## Hf$_{2}$N$_{3}$Y [P-3m1, no. 164]
r2SCAN+D3(BJ)-ATM results
volume: 12 Å³/atom

## boron subphosphide (B$_{6}$P) [R-3m, no. 166], at 10 GPa
PBEsol results
lattice constant a: 5.889 Å
lattice constant c: 11.57 Å
density: 2.746 g/cm³
mean distance to the nearest neighbour: 1.733 Å
shortest distance from P to its first shell of neighbours: 1.879 Å
longest distance from P to its first shell of neighbours: 1.879 Å
lab value: B6P (rhombohedral, R-3m) at ambient pressure: a = 5.992, c = 11.861 Å (ceramic, hexagonal setting, powder X-ray diffraction); B6P (boron carbide type, R-3m) at ambient pressure: density = 2.599 g/cm³ (300 K, pycnometric)

## HfVS2Te2 [P-6m2]
r2SCAN+rVV10 results
lowest optical phonon at the zone centre (negative if imaginary): 20.88 cm⁻¹

## As$_{2}$B$_{5}$P$_{2}$Sb [R3m, no. 160]
LDA results
mean electron effective mass: 0.30 m_e